crystal  space group  system  theory  result  measured
zirconium(IV) selenide  P-3m1  -  optB88-vdW  bulk modulus K 33 GPa  -
GeTaCSn  Pmm2  -  DFT-r2SCAN  electronic density of states near the Fermi level (within about 0.2 eV) 0.525 states/eV per atom; Fermi velocity averaged over the Fermi surface 5.002 10⁵ m/s  -
beta-Si3N4  P63/m  -2% biaxial strain in the (10-10) plane  PW91  calculated smallest direct gap 4.640 eV  unstrained Si3N4 (cubic spinel, Fd-3m): band gap = 4.8 eV (powder, soft X-ray absorption and emission spectroscopy)
ordered In0.5Ga0.5P  P3m1  -  DFT-PBE  calculated smallest direct gap 0.501 eV  In0.5Ga0.5P (alloy, F-43m): band gap = 1.9 eV (295 K)